As2Sb2Se3Te3 (space group Cm)
functional: PBE+D3(BJ)
atomic volume: 26.8 Å^3/atom

cubic BAs (space group F-43m)
functional: AM05
atomic volume: 13.6 Å^3/atom
lab value: volume 13.63 Å³/atom (diffraction)